Computed values

When Li2CaSiO4 (lithium calcium silicate) [P3121] is calculated with rigid-ion Morse (force field) (remark: without LO-TO splitting), the highest optical phonon frequency at Γ is 908 cm⁻¹.

We ran DFT (LDA) on TiNi5 [F-43m] (remark: without LO-TO splitting) and found that its highest optical phonon frequency at Γ is 480 cm⁻¹.

We ran SevenNet-l3i5 (machine-learned potential) on InGaSb2 [P3m1] (remark: without LO-TO splitting) and found that its highest optical phonon frequency at Γ is 175 cm⁻¹.

We ran PET-MAD-S 1.6 (machine-learned potential) on CdZn2O3 [Imm2] (+1.5% biaxial strain in the (001) plane) (remark: without LO-TO splitting) and found that its highest optical phonon frequency at Γ is 538 cm⁻¹.

We ran MACE-MPA-0 (machine-learned potential) on BiSb (bismuth antimonide) [R3m] (+4.5% uniaxial strain along [0001]) (remark: doubtful: it relaxed to a cell whose proportions differ from the given one's by over 8%; without LO-TO splitting) and found that its highest optical phonon frequency at Γ is 141 cm⁻¹.

We ran rev-vdW-DF2 on rock-salt zirconium nitride [Fm-3m] (+0.75% uniaxial strain along [001]) (remark: without LO-TO splitting) and found that its highest optical phonon frequency at Γ is 495 cm⁻¹.

We ran rev-vdW-DF2 on BN [Fmm2] (at 1 GPa) (remark: without LO-TO splitting) and found that its highest optical phonon frequency at Γ is 1347 cm⁻¹. In the lab, BN (hexagonal, AA' stacking, P63/mmc) at ambient pressure shows a highest zone-centre phonon of 1366 cm⁻¹ (Raman spectroscopy).

We ran DFT (LDA) on AgLaO2 [R-3m] (remark: without LO-TO splitting) and found that its highest optical phonon frequency at Γ is 400 cm⁻¹.

When L12 NbRu3 (-0.8% biaxial strain in the (001) plane) is calculated with CHGNet 0.3.0 (machine-learned potential) (remark: without LO-TO splitting), the highest optical phonon frequency at Γ is 118 cm⁻¹.

We ran MACE-MPA-0 (machine-learned potential) on an ultrathin sheet of PbSe (lead selenide) (+2% biaxial strain in its plane) (remark: without LO-TO splitting) and found that its highest optical phonon frequency at Γ is 168 cm⁻¹.

We ran DFT-PBE on zinc-blende GaSb [F-43m] (remark: without LO-TO splitting) and found that its highest optical phonon frequency at Γ is 209 cm⁻¹. Measurements on it find a highest zone-centre phonon of 225.6 cm⁻¹ (zinc blende, Raman scattering).

When Mg2Hg4Se3Te3 [P3m1] is calculated with MACE-MPA-0+D3(BJ) (machine-learned potential) (remark: without LO-TO splitting), the highest optical phonon frequency at Γ is 282 cm⁻¹.

When KLiTa2O6 [R3] is calculated with DFT-PBEsol (remark: without LO-TO splitting), the highest optical phonon frequency at Γ is 938 cm⁻¹.

We ran Tersoff (force field) on α-cristobalite silica (+2% uniaxial strain along [001]) (remark: without LO-TO splitting) and found that its highest optical phonon frequency at Γ is 1232 cm⁻¹. In experiments on unstrained SiO2 (P41212), the highest zone-centre phonon is 1196 cm⁻¹ (powder, infrared spectroscopy).

When Ti2Pt2SiGe [P-4m2] (-1.2% uniaxial strain along [100]) is calculated with DFT-PBEsol (remark: without LO-TO splitting), the highest optical phonon frequency at Γ is 337 cm⁻¹.

When Ga5P4As [R3m] is calculated with PET-OMAD-S (machine-learned potential) (remark: without LO-TO splitting), the highest optical phonon frequency at Γ is 370 cm⁻¹.

We ran MACE-MPA-0 (machine-learned potential) on FeCoNi2 [Pmm2] (remark: without LO-TO splitting) and found that its highest optical phonon frequency at Γ is 255 cm⁻¹.

We ran rigid-ion Morse (force field) on Zr3Ti2O10 [I4/mmm] (remark: without LO-TO splitting) and found that its highest optical phonon frequency at Γ is 895 cm⁻¹.

We ran DFT-PBEsol on CsCl-type AgCd (remark: without LO-TO splitting) and found that its highest optical phonon frequency at Γ is 139 cm⁻¹.

When alpha-SnO [P4/nmm] (+1.2% biaxial strain in the (001) plane) is calculated with rev-vdW-DF2 (remark: without LO-TO splitting), the highest optical phonon frequency at Γ is 423 cm⁻¹.

When Hg8S3Se3Te2 [P3m1] is calculated with DFT (LDA) (remark: without LO-TO splitting), the highest optical phonon frequency at Γ is 267 cm⁻¹.

When Sn3P4 [P63/m] is calculated with DFT-PBE (remark: without LO-TO splitting), the highest optical phonon frequency at Γ is 356 cm⁻¹.

We ran SevenNet-0 (machine-learned potential) on ScAlTa2O8 [Imm2] (remark: without LO-TO splitting) and found that its highest optical phonon frequency at Γ is 812 cm⁻¹.

When WC-type NbN [P-6m2] is calculated with DFT-PBEsol (remark: without LO-TO splitting), the highest optical phonon frequency at Γ is 548 cm⁻¹.

When Ge2SeTe [P4/mmm] is calculated with DFT-PBEsol (remark: without LO-TO splitting), the highest optical phonon frequency at Γ is 103 cm⁻¹.

When PtCu2Al2 [R3m] is calculated with SevenNet-l3i5 (machine-learned potential) (remark: without LO-TO splitting), the highest optical phonon frequency at Γ is 423 cm⁻¹.

When Al4TeSe2S [P3m1] (+0.75% biaxial strain in the (0001) plane) is calculated with PBE+D3(BJ) (remark: without LO-TO splitting), the highest optical phonon frequency at Γ is 458 cm⁻¹.

We ran DFT-PBE on InGaPAs [R3m] (remark: without LO-TO splitting) and found that its highest optical phonon frequency at Γ is 325 cm⁻¹.

When CaZn2PSb [P3m1] is calculated with PET-MAD-S 1.6 (machine-learned potential) (remark: without LO-TO splitting), the highest optical phonon frequency at Γ is 251 cm⁻¹.

We ran GFN1-xTB (tight binding) on Al2AsP [P-4m2] (on the lattice of Ga2AsP) (remark: without LO-TO splitting) and found that its highest optical phonon frequency at Γ is 333 cm⁻¹.

We ran PET-OMat-S (machine-learned potential) on PdAuSn8 [C222] (remark: without LO-TO splitting) and found that its highest optical phonon frequency at Γ is 148 cm⁻¹.

When HgAg3 [Pm-3m] is calculated with DFT (LDA) (remark: without LO-TO splitting), the highest optical phonon frequency at Γ is 161 cm⁻¹.